DFT results

K6H4ClF in C2/m / HSE06 hybrid DFT / calculated min. direct gap: 4.723 eV
MnSO4 in Cmcm / DFT (PBEsol) / electron effective mass: 1.72 mₑ
tetragonal WFeNi$_6$ in P4/mmm, at 10 GPa / DFT-LDA / net magnetic moment μ: 0.5 μ_B/atom
orthorhombic Sn in Cmcm, +1.5% biaxial strain in the (001) plane / HSE06 hybrid DFT / volume: 39 Å^3/atom; vs observed: unstrained Sn (I41/amd): volume 27.05 Å³/atom (diffraction)
orthorhombic CaOsN$_3$ in Cmcm / r2SCAN meta-GGA / mass density: 6.578 g/cc / avg. NN distance r$_{NN}$: 1.731 angstrom / lattice parameter a: 3.929 angstrom / b: 12.14 angstrom / unit-cell edge length c: 5.764 angstrom / mean distance between the osmium site and the 4 closest atoms: 1.918 angstrom
Ta2CrGe3C6 in P3m1 / HISS / calculated band gap: 0.0 eV
Zr2SnSe6 in P-31m / BEEF-vdW / bulk modulus B: 19 GPa
rhombohedral MgZn$_6$Se$_5$Te$_2$ in R3m / PET-OMAD-S (machine-learned potential) / min. optical phonon freq. at Γ (imag. as negative): 23.64 cm⁻¹
Pb2SSe in P4/mmm / r2SCAN meta-GGA / mass density: 7.758 g/cc / avg. NN distance r$_{NN}$: 3.039 angstrom / lattice parameter a: 4.301 angstrom / unit-cell edge length c: 6.079 angstrom / minimum Pb–neighbor distance d$_{min}$: 3.039 angstrom
orthorhombic AgHg$_2$InSe$_4$ in Ama2 / r2SCAN meta-GGA / volume: 29 Å^3/atom
trigonal PtSnMoS$_6$ in P3m1, on the lattice of PtSnMoSe6 / HSE06 hybrid DFT / D(E) averaged from about 0.2 eV below to about 0.2 eV above E$_F$: 0.116 states/eV per atom
trigonal ordered YAs$_{0.5}$Sb$_{0.5}$ in P3m1, at 3 GPa / HSE06 hybrid DFT / D(E) averaged from about 0.2 eV below to about 0.2 eV above E$_F$: 0.115 states/eV per atom
AuSnBi in P-43m / r2SCAN meta-GGA / formation energy from the elements: 0.0 eV/atom
tetragonal Hg$_2$Pb$_3$S$_4$Se in I$\bar{4}$m2 / HSE06 hybrid DFT / formation energy from the elements: -0.3 eV/atom
monoclinic YNaSn$_2$S$_4$ in P2/m, on the lattice of YAgSn2S4 / r2SCAN meta-GGA / avg. NN distance r$_{NN}$: 2.796 angstrom / mean distance between the sodium site and the 6 closest atoms: 2.839 angstrom
trigonal Ge$_2$In$_2$S$_5$ in P$\bar{3}$m1 / OFR2 / hole effective mass m$_h$* harmonically averaged over directions: 0.758 mₑ
orthorhombic ScNbO$_4$ in Cmmm, +1.6% uniaxial strain along [100], other dimensions held / r2SCAN meta-GGA / electron effective mass: 0.85 mₑ
LaGaH4F2 in I4/mmm / SevenNet-0 (machine-learned potential) / bulk modulus B: 23 GPa
trigonal Ge$_3$S$_2$Te$_4$ in P3m1, on the lattice of Hf3S2Te4 / MS-PBEl / D(E) averaged from about 0.2 eV below to about 0.2 eV above E$_F$: 0.589 states/eV per atom
Cu2InBSe4 in Aem2 / WC (remark: doubtful: it includes the strain energy of another functional's geometry) / ΔE relative to the I$\bar{4}$ configuration: 29.00 meV per atom
monoclinic SnZn$_5$SeTe$_5$ in Cm / HSE06 hybrid DFT / calculated band gap: 1.2 eV
Si2CGe in Pmc21, -1% biaxial strain in the (100) plane / GFN1-xTB (tight binding) / volume: 16 Å^3/atom
trigonal Mg$_3$Zn$_3$Se$_5$Te in P3m1 / mBJ / electron effective mass: 0.23 mₑ
orthorhombic CaSO in Imm2 / evGW0@r2SCAN / calculated band gap: 3.7 eV
Li2Au2SeS in C2/m, +0.5% biaxial strain in the (010) plane / PET-MAD-S 1.6 (machine-learned potential) / strain energy E$_s$: 0.219 meV per atom / ⟨σ$_∥$⟩ (tension positive): 0.234 GPa
tetragonal MnCo$_2$Ga$_3$ in P4/mmm, on the lattice of MnCo2Al3 / HSE06 hybrid DFT / calculated band gap: 0.0 eV
rhombohedral CsBiSSe in R3m / HSE06 hybrid DFT / calculated band gap: 1.7 eV
orthorhombic Eu$_2$Co$_3$RuSi$_4$ in C222, +3% uniaxial strain along [010] / DFT (PBEsol) / net magnetic moment μ: 1.4 μ_B/atom
CaRuPtSi2 in I-4m2 / SevenNet-l3i5 (machine-learned potential) / formation energy from the elements: -0.9 eV/atom
tetragonal Ti$_2$CrAg in P4/mmm, on the lattice of Zr2CrAg / WC / calculated band gap: 0.0 eV
RuCo3Ag in R3m, at 8 GPa / r2SCAN meta-GGA / lattice parameter a: 2.602 angstrom / unit-cell edge length c: 31.78 angstrom / mass density: 10.31 g/cc / avg. NN distance r$_{NN}$: 2.486 angstrom / shortest bond length from Co to its first coordination sphere: 2.409 angstrom / longest Co bond length in the first coordination shell: 2.716 angstrom
rhombohedral Hg$_4$Zn$_3$Se$_2$Te$_5$ in R3m / r2SCAN meta-GGA / calculated band gap: 0.0 eV